First-principles data

| formula | symmetry | case | theory | remark | result | experiment |
|---|---|---|---|---|---|---|
| In1 O14 Pt4 Sc3 | R$\bar{3}$m | - | r²SCAN | - | shear modulus 113 GPa; elastic modulus (E) 290 GPa | - |
| B3 C3 Li2 | P6$_3$/mcm | - | r²SCAN | - | computed VBM–CBM gap 0.00 eV | - |
| S22 W7 | P1 | - | r2SCAN+rVV10 | - | average volume per atom 21.8 Å³/atom | - |
| TiO2 | I4/mmm | - | HSE06 | - | average volume per atom 17.3 Å³/atom | TiO2 (P42/mnm): volume = 10.41 Å³/atom (diffraction) |
| Cd2 Er1 | P6/mmm | - | r²SCAN | - | ρ 9.22 g/cc; energy above the lowest-energy combination of other phases -24 meV/atom; total DOS at the Fermi energy 0.62 per eV per atom | - |
| PbAl2O4 | Ama2 | (011) surface | r²SCAN | - | surface energy γ 1.22 J/m^2 | - |
| ThFeB4 | Pbam | double counting: fixed, kelvin: 600 | r2SCAN+DMFT at 600 K with a fixed double counting, paramagnetic | - | computed paramagnetic-phase band gap from dynamical mean-field theory 0.0 eV; largest PM-state long-lived site magnetic moment along one axis calculated with DMFT 0.57 Bohr magnetons; maximum DMFT instantaneous local moment √⟨m_z²⟩ 1.79 Bohr magnetons | - |
| Ni3Cd2Sn | Fmm2 | - | r²SCAN | - | average volume per atom 16.3 Å³/atom | - |
| Co2 Mn1 Rh6 | P$\bar{3}$1m | - | r²SCAN | - | incompressibility 230 GPa | - |
| BiIn2O3F3 | Pnma | (001) surface | r2SCAN+rVV10 | perhaps lowered by a distortion | surface energy γ 0.88 J/m^2 | - |
| Ca3 Pb1 Se4 | I4/mmm | (100) surface plane | r2SCAN+rVV10 | - | surface energy γ 0.49 J/m^2 | - |
| Se1 Sn3 | Pmm2 | (100) surface plane | r2SCAN+rVV10 | - | surface energy γ 0.57 J/m^2 | - |
| P1 S1 Sc2 | R$\bar{3}$m | - | r2SCAN+rVV10 | - | incompressibility 104 GPa | - |
| Hf15 N14 O10 Sn1 | P1 | - | r²SCAN | - | ρ 10.13 g/cc; crystal binding energy relative to isolated atoms 7.32 eV/atom | - |
| Li2 O10 Sr4 | P2$_1$/c | (30$\bar{2}$) surface plane | r²SCAN | - | surface energy γ 0.43 J/m^2 | - |
| Fe2 O9 Y4 | P2$_1$/c | (001) surface plane | r²SCAN | may be polar | surface energy γ 1.21 J/m^2 | - |
| Cs1 S6 Sc4 | P2/m | element: S, hole: whole | r2SCAN, with a whole hole | - | S K-edge energy at the first inflection point (full core hole) 2471.2 eV; energy of the first absorption maximum at the sulfur K edge in the full-core-hole (FCH) approximation 2471.8 eV; σ$_{abs}$ at the first S K-edge XAS peak (FCH) 0.106 Mb; position of the sulfur K-edge absorption maximum in the full core-hole (FCH) approximation 2477.6 eV | - |
| Mn9Rh2Te9 | P-3 | - | r²SCAN | - | computed VBM–CBM gap 0.00 eV | - |
| Ca3 Cd1 O4 | I4/mmm | - | HSE06 | - | net spin moment 0.00 μ_B/atom | - |
| F2 Hf1 O4 Y2 | P$\bar{3}$m1 | - | r2SCAN+rVV10 | - | incompressibility 174 GPa | - |
| Al2 La10 N5 | P4/mmm | - | r²SCAN | - | ρ 6.06 g/cc; energy above the lowest-energy combination of other phases 36 meV/atom; crystal binding energy relative to isolated atoms 5.18 eV/atom; total DOS at the Fermi energy 0.48 per eV per atom | - |
| Ti4CuGa7Al4 | Immm | (111) surface | RPBE | - | DFT (RPBE) adsorption energy for H* -0.36 eV | - |
| Bi1 Ce1 Hf6 O32 Si8 | I$\bar{4}$ | - | r²SCAN | - | E$_{form}$ -3.23 eV/atom | - |
| Cd9In14GeS32 | R3m | - | r²SCAN | - | computed VBM–CBM gap 0.25 eV | - |
| Al2 Li4 N4 Sr1 | P2$_1$/c | - | r²SCAN | - | net spin moment 0.00 μ_B/atom | - |
| In2 Mo2 N3 Ti2 | R$\bar{3}$m | - | r²SCAN | - | shear modulus 76 GPa; elastic modulus (E) 201 GPa | - |
| As4 Be2 Ge1 Si1 | C2 | - | r2SCAN+rVV10 | - | E$_{form}$ -0.27 eV/atom | - |
| Na2 S4 Se1 | P2$_1$/c | (001) surface plane | HSE06, as a correction to r2SCAN+rVV10 | - | HSE06 ionization potential of the most stable surface 5.64 eV; depth of the HSE06 conduction band minimum below the vacuum level 3.48 eV | - |
| Hf1 Ni1 O12 W3 | R$\bar{3}$ | (0001) surface plane, slab: large | the study of adsorption in HSE06 (starting from r2SCAN's structures) | - | OH adsorption energy (HSE06) 1.64 eV | - |
| LiYRe2B8 | Pmc21 | - | a learned potential, on a structure that the potential relaxed and DFT didn't | - | equilibrium volume V$_0$ from ML force field relaxation only (no DFT relaxation) 9.88 Å³/atom; MLIP formation energy (MLIP-relaxed structure, no DFT relaxation) -0.369 eV/atom; energy relative to competing phases from a machine-learning potential, on a geometry optimized with the potential but not with DFT 108 meV/atom | - |
| Ir1 Sr1 Zn1 | Cmcm | - | r²SCAN | - | computed VBM–CBM gap 0.00 eV | - |
| ordered Zr$_{0.75}$Ti$_{0.25}$C | C2/m | (31$\bar{1}$) surface plane | r²SCAN | - | surface energy γ 1.67 J/m^2 | - |